Formula	Space group	Case	Functional	Remark	Result	observed
Al1 Co1 Ti2	P4/mmm	-	MACE-MPA-0 (machine-learned potential)	-	lowest Γ-point phonon frequency excluding acoustic modes (imaginary reported as negative) 74.37 cm⁻¹	-
Al4 As4 In3 P3	R3m	at p = 3 GPa	GFN1-xTB (tight binding)	-	volume 22.5 A^3/atom	-
rock-salt MoN	-	-	PET-OMat-S (machine-learned potential)	-	volume 10.2 A^3/atom	MoN (P63mc): volume 10.01 Å³/atom (diffraction)
Al1 In1 O3	R$\bar{3}$c	-	PBE	-	calculated lowest direct bandgap 2.184 eV	-
Ga2 Ge1 Te4	I$\bar{4}$m2	-	PBE	-	volume 28.7 A^3/atom	-
Ba2 Bi1 S6 Ta1	Fm$\bar{3}$m	-	PBE	-	calculated lowest direct bandgap 1.121 eV	-
Li1 Ni1 Si2	Cmcm	-	MACE-MPA-0 (machine-learned potential)	doubtful: it relaxed to a cell whose proportions differ from the given one's by over 8%; without LO-TO splitting	top zone-centre optical mode 402 cm⁻¹	-
Ba1 O6 Sr1 Ti2	Fm$\bar{3}$m	uniaxial strain ε = -1% along [110]	r2SCAN	-	volume 12.3 A^3/atom	-
SnO2	C2	+1% biaxial strain in the (001) plane	PBEsol	-	average electron effective mass 0.56 m_0	unstrained SnO2 (P42/mnm): electron mass 0.3 m_e (density-of-states)
Ge5 Sn7	P3m1	-	HSE06	doubtful: the k-points may have missed a band edge, or a crossing of bands	calculated lowest direct bandgap 0.403 eV	-
F6 Rb2 Tl1 W1	Fm$\bar{3}$m	-	PBEsol	-	DOS within ~0.2 eV of E$_{F}$ 1.581 states/eV per atom	-
As1 B1 Ga1 P1	R3m	-	r2SCAN	-	m$_{h}$* (harmonic average over directions) 0.220 m_0	-
SnPbSi2Ge4	I-4	-	GFN1-xTB (tight binding)	-	volume 26.1 A^3/atom	-
TiW	Cmmm	+2% biaxial strain in the (010) plane	EAM (force field)	-	E(ε) − E(0) 14.63 meV atom⁻¹; mean biaxial stress (tension positive) 6.735 GPa	-
TaCo2	Fd-3m	+0.5% biaxial strain in the (111) plane	PET-OMat-S (machine-learned potential)	-	volume 12.7 A^3/atom	unstrained TaCo2 (Fd-3m): volume 12.59 Å³/atom (diffraction)
Cl3 Cr1	-	2D form, using the CrBr$_{3}$ cell parameters	HSEsol	-	ionization potential 8.57 eV	-
HfZr3AlN3	P-6m2	-	PET-OMAD-S (machine-learned potential)	-	lowest Γ-point phonon frequency excluding acoustic modes (imaginary reported as negative) 41.58 cm⁻¹	-
Cu2 S4 Sn1 Zn1	I$\bar{4}$2m	-	SevenNet-0 (machine-learned potential)	-	volume 20.4 A^3/atom	Cu2 S4 Sn1 Zn1 (I-4): volume 20.02 Å³/atom (293 K, diffraction)
Cd3 O8 Sn3 Zn2	P4mm	at p = 3 GPa	r²SCAN+rVV10	-	DOS within ~0.4 eV of E$_{F}$ 0.217 states/eV per atom	-
cobalt blue (CoAl$_{2}$O$_{4}$)	-	uniaxial strain ε = -3.6% along [110]	rigid-ion Morse (force field)	-	volume 9.2 A^3/atom	-
As1 Ga1 In1 N1	P3m1	uniaxial strain ε = +1% along [0001]	PET-MAD-S 1.6 (machine-learned potential)	-	volume 19.1 A^3/atom	-
ordered In$_{0.25}$Ga$_{0.75}$Se	P3m1	-	PET-MAD-S 1.6+D3(BJ) (machine-learned potential)	-	volume 25.5 A^3/atom	-
Pd6GeSi2	P-6	-1% uniaxial strain along [0001]	PBE+SOC	doubtful: the k-mesh, or the interpolation on it, may be too coarse	DOS within ~0.2 eV of E$_{F}$ 0.214 states/eV per atom	-
PbZn3Se2Te2	Cm	-1.2% biaxial strain in the (010) plane	PBE	-	calculated electronic band gap 0.80 eV	-